Within vdW-DF-C09, the lead cadmium selenide Pb₂CdSe₃ in P3̄m1 is found to have a calculated smallest direct gap of 0.614 eV.

Within r2SCAN meta-GGA, a (010) slab of magnesium mercury zinc sulfide MgHgZnS₃ in Imm2 (8.0 Å film) is found to have a calculated smallest direct gap of 1.903 eV.

Within DFT-LDA, Pb₅Se₂Te₃(100) surface in Immm (4.4 Å film) (remark: doubtful: the cells may differ in a second way, such as a distortion that only some of them made, so their differences needn't come from the stated change) is found to have a calculated smallest direct gap of 1.010 eV.

Within HSE06 hybrid DFT, a (112̄0) slab of lithium barium copper phosphide LiBa₂CuP₂ in P6̄m2 (10.7 Å film) is found to have a calculated smallest direct gap of 1.341 eV.

Within HSE06+D3, a 2D form of BiSbS₃ in C2/m (2 layers) is found to have a calculated smallest direct gap of 1.817 eV.

Within HSE06+D3, a 2D form of Sn₂TiS₂Se₄ in C2/m (2 layers) is found to have a calculated smallest direct gap of 1.164 eV.

Within HSE06 hybrid DFT, the barium silicide BaSi₂ in P4₃32 is found to have a calculated smallest direct gap of 0.367 eV. Experiment gives BaSi2 (Pnma) a smallest direct gap of 1.39 eV (film, 500 nm, 295 K, direct absorption edge from photocurrent spectrum).

Within HSEsol+SOC, the (101) surface of MgTaN2 in I41/amd (3.8 Å film) is found to have a calculated smallest direct gap of 0.827 eV.